DFT results

Experiment gives LaAlO3 (R-3c) a band gap of 5.6 eV (single crystal, optical measurement). LaAlO₃ (No. 140) was studied in PBE, where its calculated largest E_g near the Fermi energy equals 3.587 eV and its calculated energy gap between occupied and unoccupied states equals 3.587 eV.
Within PBE, Mg4Sn3SiN8 (R3m) is found to have a bulk modulus B_0 of 120 GPa.
A neutral nitrogen-on-phosphorus antisite (next to 1 Al and 3 In) in In₂AlNP₂ (No. 156) (24-site supercell, all Δμ = 0 relative to the elemental phases) was studied in PBEsol, where its formation enthalpy equals -0.15 eV.
Within PBE, gallium replacing silicon (site 2 of 3) in Ge₃Si₃N₈ (No. 6) (site fraction 1/6) (remark: doubtful: the moment doesn't fit the electron count, so bands are partly filled on this k-mesh) is found to have a total magnetic moment per cell of 0.699 μB and a largest on-site spin moment of 0.225 μB.
Within LDA, a neutral Se vacancy in a sheet of GaSe (64-atom cell) is found to have a calculated largest E_g near the Fermi energy of 1.020 eV and a calculated energy gap between occupied and unoccupied states of 1.020 eV.
A (010) slab of TiPdSi₂ (No. 11) (film thickness 7.1 Å) was studied in WC (remark: doubtful: it includes the strain energy of another functional's geometry), where its γ_surf equals 1.57 J/m2.
Within HSE06, NaTaN₂ (No. 166) is found to have a calculated largest E_g near the Fermi energy of 2.273 eV and a calculated energy gap between occupied and unoccupied states of 2.273 eV.
Within PBE, a neutral tellurium-on-sulfur antisite (site 2 of 3) in Zn₅S₃SeTe (No. 8) (supercell of 30 atoms) is found to have a mean outward displacement of first-shell atoms from the defect site of 0.210 Å and a maximum change in position of a host atom of 0.216 Å.
HfSTe (No. 156) was studied in PBE+D3(BJ), where its average volume per atom equals 25.1 Å³/atom.
Within r²SCAN, K₄Na₄O₂ICl₃ (No. 38) (remark: doubtful: the cell and its end members may not have kept one structure) is found to have an enthalpy of mixing ΔH_mix from the I4/mmm end members K₂Na₂OI₂ and K₂Na₂OCl₂ of 10.09 meV per atom.
Within optB88-vdW+U, ZnMnS₂ (No. 156) is found to have a largest on-site spin moment of 4.560 μB.
A sheet of HfZr2Se6 (R-3) (1 layer) was studied in PBE, where its average electron effective mass equals 0.36 m0.